{"compound": "AgAlSeTe", "space_group": "#9", "system": "-3.6% biaxial strain in the (001) plane", "method": "PBE", "lattice constant a [Å]": 8.478, "lattice constant b [Å]": 8.483, "lattice constant c [Å]": 7.344, "density [g/cm³]": 5.155, "mean distance to the nearest neighbour [Å]": 2.534, "shortest distance from Ag to its first shell of neighbours [Å]": 2.648}
{"compound": "Cd2CrO4", "space_group": "I4/mmm", "method": "PBE", "lattice constant a [Å]": 3.674, "lattice constant c [Å]": 12.34, "density [g/cm³]": 6.793, "mean distance to the nearest neighbour [Å]": 2.003}
{"compound": "W3Mo", "space_group": "P2/m", "system": "+1.5% uniaxial strain along [100]", "method": "PBEsol", "lattice constant a [Å]": 2.778, "lattice constant b [Å]": 4.425, "lattice constant c [Å]": 5.201, "density [g/cm³]": 17.09, "mean distance to the nearest neighbour [Å]": 2.718, "shortest distance from W to its first shell of neighbours [Å]": 2.717}
{"compound": "yttrium lutetium nickel antimonide YLu3Ni4Sb4", "space_group": "#215", "system": "at 6 GPa", "method": "r2SCAN", "lattice constant a [Å]": 6.145, "density [g/cm³]": 9.559, "mean distance to the nearest neighbour [Å]": 2.654, "shortest distance from Lu to its first shell of neighbours [Å]": 2.654, "longest distance from Lu to its first shell of neighbours [Å]": 2.654, "change in volume [%]": -5.035}
{"compound": "alpha-quartz silica", "system": "-1.5% biaxial strain in the (0001) plane", "method": "PBE", "lattice constant a [Å]": 4.947, "lattice constant c [Å]": 5.539, "density [g/cm³]": 2.550, "mean distance to the nearest neighbour [Å]": 1.635, "shortest distance from O to its first shell of neighbours [Å]": 1.635, "longest distance from O to its first shell of neighbours [Å]": 1.639, "lab value": "unstrained SiO2 (P3121): a = 4.921, c = 5.416 Å (diffraction); unstrained SiO2 (β-quartz (low-temperature form, trigonal), P3121): density = 2.65 g/cm³ (293 K)"}
{"compound": "hafnium zirconium selenide Hf2ZrSe6", "space_group": "#164", "system": "+2.4% biaxial strain in the (0001) plane", "method": "PBE+D3(BJ)", "lattice constant a [Å]": 3.812, "lattice constant c [Å]": 18.01, "density [g/cm³]": 6.755, "mean distance to the nearest neighbour [Å]": 2.691, "shortest distance from Hf to its first shell of neighbours [Å]": 2.687, "longest distance from Hf to its first shell of neighbours [Å]": 2.687}
{"compound": "potassium strontium calcium phosphide K5SrCaP3", "space_group": "#119", "method": "PBE", "lattice constant a [Å]": 5.257, "lattice constant c [Å]": 24.02, "density [g/cm³]": 2.082, "mean distance to the nearest neighbour [Å]": 3.278}
{"compound": "lead zirconium titanium oxide Pb3ZrTi2O9", "space_group": "#25", "system": "-3% biaxial strain in the (010) plane", "method": "PBEsol", "lattice constant a [Å]": 3.845, "lattice constant b [Å]": 12.04, "lattice constant c [Å]": 4.143, "density [g/cm³]": 8.245, "mean distance to the nearest neighbour [Å]": 2.022, "shortest distance from Zr to its first shell of neighbours [Å]": 1.944}
{"compound": "barium zirconium iron oxide Ba2ZrFeO6", "space_group": "#225", "method": "PBE", "remark": "doubtful", "lattice constant a [Å]": 8.095, "mean distance to the nearest neighbour [Å]": 2.140}
{"compound": "Ag2GePbSe4", "space_group": "#82", "method": "PBE", "lattice constant a [Å]": 6.138, "lattice constant c [Å]": 12.61, "density [g/cm³]": 5.672, "mean distance to the nearest neighbour [Å]": 2.559, "shortest distance from Ag to its first shell of neighbours [Å]": 2.673, "longest distance from Ag to its first shell of neighbours [Å]": 2.724}
{"compound": "yttrium titanium tin oxide Y4Ti3SnO14", "space_group": "#166", "method": "r2SCAN", "lattice constant a [Å]": 7.205, "lattice constant c [Å]": 17.62, "density [g/cm³]": 5.296, "mean distance to the nearest neighbour [Å]": 2.031, "shortest distance from Sn to its first shell of neighbours [Å]": 2.049, "longest distance from Sn to its first shell of neighbours [Å]": 2.049}
{"compound": "AsK4PZn", "space_group": "#160", "system": "-1.5% uniaxial strain along [11-20]", "method": "r2SCAN", "lattice constant a [Å]": 5.683, "lattice constant c [Å]": 26.53, "density [g/cm³]": 2.222, "mean distance to the nearest neighbour [Å]": 2.856, "shortest distance from Zn to its first shell of neighbours [Å]": 2.192, "longest distance from Zn to its first shell of neighbours [Å]": 2.288}
{"compound": "TlPbI2Br", "space_group": "P4/mmm", "system": "at 1.5 GPa", "method": "PBEsol", "lattice constant a [Å]": 6.075, "lattice constant c [Å]": 5.647, "density [g/cm³]": 5.937, "mean distance to the nearest neighbour [Å]": 3.174, "shortest distance from I to its first shell of neighbours [Å]": 3.038, "longest distance from I to its first shell of neighbours [Å]": 3.038}
{"compound": "vanadium dioxide(B)", "system": "-2% uniaxial strain along [100]", "method": "PBEsol", "lattice constant a [Å]": 11.64, "lattice constant b [Å]": 3.726, "lattice constant c [Å]": 6.348, "density [g/cm³]": 4.175, "mean distance to the nearest neighbour [Å]": 1.804, "shortest distance from O to its first shell of neighbours [Å]": 1.697, "lab value": "VO2 (C2/m): a = 12.093, b = 3.702, c = 6.433 Å (on the paper's own axes); unstrained VO2 (VO2(B), C2/m): density = 4.05 g/cm³"}
{"compound": "AsBiGaIn", "space_group": "#156", "system": "+1% biaxial strain in the (11-20) plane", "method": "LDA", "lattice constant a [Å]": 4.346, "lattice constant c [Å]": 7.194, "density [g/cm³]": 6.667, "mean distance to the nearest neighbour [Å]": 2.565, "shortest distance from In to its first shell of neighbours [Å]": 2.639, "longest distance from In to its first shell of neighbours [Å]": 2.889}
{"compound": "CdSnP2", "space_group": "R3m", "system": "-1.5% uniaxial strain along [0001]", "method": "PBEsol", "lattice constant a [Å]": 4.182, "lattice constant c [Å]": 19.90, "density [g/cm³]": 4.843, "mean distance to the nearest neighbour [Å]": 2.492, "shortest distance from Cd to its first shell of neighbours [Å]": 2.482, "longest distance from Cd to its first shell of neighbours [Å]": 2.604, "lab value": "unstrained CdSnP2 (chalcopyrite, I-42d): density = 4.853 g/cm³ (X-ray)"}